With LDA, we obtain for WLuO4 [Cmmm] a volume of 12 Å³/atom.

With PET-OMAD-S (machine-learned potential), we obtain for TiNiSi-type PtTiGe a volume of 15 Å³/atom.

Calculations on SiGeS2Se2 [P2_1] with HSE06+D3(BJ) yield a volume of 24 Å³/atom.

With PBEsol, we obtain for MoVP2 [Imm2] a volume of 14 Å³/atom.

Calculations on Ca4TeO3 [Pm-3m] with PBEsol yield a volume of 19 Å³/atom.

With HISS, we obtain for Pt4MoTa [Pmmm] a volume of 15 Å³/atom.

Calculations on PdCoY2C [P4/mmm] with optB88-vdW yield a volume of 18 Å³/atom.

With PBEsol, we obtain for GeSiC [Imm2] (ε_[100] = -1.5%, uniaxial) a volume of 14 Å³/atom.

Calculations on Hf3Si2 [P4/mbm] (biaxially strained by +1% in the (001) plane) with vdW-DF-cx yield a volume of 18 Å³/atom.

With r²SCAN, we obtain for GeSi6C [P3m1] (biaxially strained by +0.5% in the (0001) plane) a volume of 18 Å³/atom.

With r²SCAN, we obtain for Y4GePTe2 [P2/m] a volume of 27 Å³/atom.

With vdW-DF2, we obtain for Cd4SrSe2S3 [Immm] a volume of 25 Å³/atom.

With HSE03, we obtain for NbTa3As4O4 [P1] a volume of 16 Å³/atom.

Calculations on AuLa2 [Immm] with BLYP yield a volume of 36 Å³/atom.

With r²SCAN+SOC, we obtain for Pb6S5 [C2/m] a volume of 28 Å³/atom.

With GFN1-xTB (tight binding), we obtain for skippenite (Bi2Se2Te) (under 6 GPa) a volume of 25 Å³/atom. As measured, Bi2Se2Te (R-3m) at ambient pressure has a volume of 29.43 Å³/atom (diffraction).

With LDA, we obtain for Sn2TiZr2Hf3 [Fmmm] a volume of 20 Å³/atom.

With PET-OMAD-S (machine-learned potential), we obtain for AuCa2Si [Fm-3m] a volume of 22 Å³/atom.

With HSE06, we obtain for Zn4Ti3Hf [I4/mmm] a volume of 16 Å³/atom.

Calculations on RbScGeCl6 [P312] with BLYP yield a volume of 34 Å³/atom.

With PET-MAD-S 1.6 (machine-learned potential), we obtain for PbRaSO6 [P312] a volume of 15 Å³/atom.

With CAM-B3LYP, we obtain for hexagonal diamond Si [P6_3/mmc] (biaxially strained by +1.5% in the (0001) plane) a volume of 21 Å³/atom. As measured, unstrained Si (Fd-3m) has a volume of 20.02 Å³/atom (298 K, diffraction).

Calculations on Y2PdAg [P4/mmm] (+1% biaxial strain in the (110) plane) with optPBE-vdW yield a volume of 23 Å³/atom.

Calculations on AlGa2B2N5 [Imm2] (under 6 GPa) with rVV10 yield a volume of 9 Å³/atom.